Computed values

Compound, Space group, System, Method, Remark, V/N [Å3/atom], experimental value
Au3Co2NiO6, C2/m, -, DFT-r2SCAN, not the ground state, 11.1, -
MgZnSe2, P-4m2, +2.25% biaxial strain in the (001) plane, DFT-r2SCAN, -, 24.8, -
MoNb₃CN₂, Immm, -, r2SCAN+rVV10, -, 11.7, -
Ni₆BSi₂, P6̄2m, -, r2SCAN+rVV10, -, 9.9, volume = 10.38 Å³/atom (diffraction)
Co₆GdLaB₄, P6/mmm, -, DFT-HSE06, doubtful, 11.0, -
SrBa₂S₃, P3̄m1, -, MS0, -, 31.4, -
Sb₂S₂Se, R3̄m, -, PET-OMat-S+D3(BJ) (machine-learned potential), -, 24.8, -
KRbCs₂I₄, Cmmm, -, DFT-r2SCAN, -, 54.0, -
RuTa₂, I4/mmm, -, DFT-PBEsol, -, 16.2, -
NiWTa₂, P4/mmm, -, MACE-MPA-0 (machine-learned potential), -, 15.8, -
Mg5ZnTe3Se3, R3, -, OFR2, -, 28.4, -
CsRbH4P2, Pm, -, DFT-PBEsol, -, 23.5, -
Ge₆SiC, R3m, -1% uniaxial strain along [0001], DFT-r2SCAN, -, 19.6, -
zinc-blende aluminum nitride, -, -0.75% uniaxial strain along [111], DFT-r2SCAN, -, 10.4, unstrained AlN (P63mc): volume = 10.43 Å³/atom (diffraction)
WVNbTi, F4̄3m, +0.75% biaxial strain in the (001) plane, vdW-DF3-opt2, -, 15.8, -
Al₂GaInN₄, C2/m, -, DFT-HSE06, -, 9.6, -